With r²SCAN, we obtain for PtBe4Al (F-43m, cubic) a crystal elongation from the Wulff construction of 1, a flatness of the crystal's equilibrium form of 1, a fraction of the Wulff shape covered by the predominant {hkl} family of 44 %, a Wulff-averaged surface energy of 1.597 J/m², a formation energy of a 5-nanometer particle of -0.348 eV/atom and a Wulff shape sphericity Ψ of 0.96.

With an optimally tuned hybrid with spin-orbit coupling, we obtain for Cu2MgSnSe4 (I-4) a theoretical E_gap of 0.9 eV.

With r²SCAN, we obtain for the (110) surface of HfRuSb (F-43m) a vacuum work function of 4.1 eV.

Calculations on copper metaborate (CuB2O4) (I-42d, tetragonal) with r2SCAN+U yield an atomic volume of 9 Å^3/atom. As measured, it has a volume of 8.82 Å³/atom (diffraction).